First-principles data

Task: estimate the r2SCAN0 result for YAG (Y3Al5O12) in Ia-3d.
Answer: optical dielectric constant 3.17
Experimentally, Y3Al5O12 (Ia-3d) has an electronic permittivity of 3.5 (garnet).

Task: estimate the r²SCAN result for defect stannite HgIn2Te4.
Answer: optical dielectric constant 9.58
In experiments on it, the electronic permittivity is 8.57 (defect stannite, single crystal, in the basal plane, 300 K, infrared reflectivity).

Q: What does HSE06 give for corundum-type Mg4Nb2O9?
A: The optical dielectric constant is 3.63.

Task: estimate the PBE result for Li2SO4·H2O in P21, monoclinic.
Answer: optical dielectric constant 2.22

Task: estimate the HSE06+D3 result for alpha-Al2O3 in R-3c, rhombohedral.
Answer: optical dielectric constant 3.03
Experimentally, it has an electronic permittivity of 3.1 (single crystal, 300 K).

Q: What does r2SCAN+D3 give for zinc-blende GaAs in F-43m, cubic?
A: The optical dielectric constant is 11.4.
In experiments on GaAs (F-43m), the electronic permittivity is 10.89 (listed as refractive index squared).

Task: estimate the LDA result for EuWO4 in I41/a, tetragonal.
Answer: optical dielectric constant 17.3
In experiments on EuWO4 (I41/a), the electronic permittivity is 3.24 (scheelite type).

Task: estimate the r2SCANh result for double perovskite Sr2YTaO6.
Answer: optical dielectric constant 3.87

Q: What does r2SCANh give for CaC2-type BaO2?
A: The optical dielectric constant is 3.25.

Q: What does r²SCAN give for brucite Mg(OH)2 in P-3m1?
A: The optical dielectric constant is 2.51.
In the lab, it shows an electronic permittivity of 2.5 (brucite, single crystal, along c, square of measured refractive index).

Q: What does revPBE give for CdCl2-type NiCl2 in R-3m, rhombohedral (remark: it relaxed far from the starting structure)?
A: The optical dielectric constant is 3.49.

Task: estimate the r2SCAN+D3 result for Ba3MgSb2O9 in P63/mmc.
Answer: optical dielectric constant 3.70

Q: What does PBEsol+U give for gadolinium orthoferrite (GdFeO3) (remark: on the crystal relaxed again in that, with a U of 3.5 eV on Fe)?
A: The optical dielectric constant is 6.77.

Q: What does B3LYP give for geikielite (MgTiO3) in R-3, rhombohedral?
A: The optical dielectric constant is 4.11.

Q: What does r²SCAN give for anglesite (PbSO4)?
A: The optical dielectric constant is 3.52.

Q: What does HSE06 give for alpha-GeSe in Pnma, orthorhombic (r2SCAN+rVV10 optimized structure) (remark: on the structure from r²SCAN+rVV10)?
A: The optical dielectric constant is 12.3.

Task: estimate the PBE0 result for B1 CdO.
Answer: optical dielectric constant 5.13
When it is measured, the electronic permittivity is 5.4.

Q: What does revPBE+D3 give for siderite (FeCO3) in R-3c (remark: D3 may have made this false)?
A: The optical dielectric constant is 6.54.

Task: estimate the B3LYP result for X2-Y2SiO5 in C2/c, monoclinic.
Answer: optical dielectric constant 3.12
As measured, it has an electronic permittivity of 3.11 (least principal value, infrared generalized ellipsometry).

Task: estimate the BLYP result for Ruddlesden-Popper Sr2TiO4 in I4/mmm, tetragonal.
Answer: optical dielectric constant 4.90
Experimentally, Sr2TiO4 (I4/mmm) has an electronic permittivity of 4.5 (powder, infrared reflectivity fit).

Q: What does HSE06+D3 give for rock-salt SrS?
A: The optical dielectric constant is 4.28.
Measurements on it find an electronic permittivity of 4.4 (rock-salt).

Q: What does r2SCANh give for CaF2 in Fm-3m, cubic?
A: The optical dielectric constant is 2.14.
In experiments on CaF2 (Fm-3m), the electronic permittivity is 2.05 (fluorite, 300 K, FT-IR reflectivity and transmittance with Lorentz fit).

Q: What does revPBE give for aragonite CaCO3 in Pnma, orthorhombic?
A: The optical dielectric constant is 2.79.
In experiments on CaCO3 (calcite, R-3c), the electronic permittivity is 2.683 (in the basal plane, extrapolated from visible refractive index, refractive index dispersion).

Q: What does HSE06 give for BaMnO3 in P63mc, hexagonal (crystal structure from r2SCAN with D4 dispersion) (remark: on the structure from r²SCAN+D4)?
A: The optical dielectric constant is 4.55.

Task: estimate the PBE+D3 result for Li2B4O7 in I41cd.
Answer: optical dielectric constant 2.62

Task: estimate the PBE+D3 result for stibiocolumbite (NbSbO4).
Answer: optical dielectric constant 6.22

Q: What does PBEsol+U give for Cr2O3 in R-3c, rhombohedral (remark: on the crystal relaxed again in that)?
A: The optical dielectric constant is 6.44.
Measurements on it find an electronic permittivity of 6.5 (from n squared).

Q: What does r2SCANh give for corundum-type Mg4Ta2O9 in P-3c1, trigonal?
A: The optical dielectric constant is 3.48.

Q: What does r²SCAN give for BaLa2ZnO5 in I4/mcm, tetragonal (r2SCAN+rVV10 optimized structure)?
A: The optical dielectric constant is 4.47.

Task: estimate the PBE0 result for Ca2ZnSi2O7 in P-421m.
Answer: optical dielectric constant 2.75

Q: What does HSEsol give for double perovskite Sr2InNbO6 in P21/c, monoclinic?
A: The optical dielectric constant is 4.12.

Task: estimate the PBE0 result for cubic Ag2MoO4.
Answer: optical dielectric constant 4.08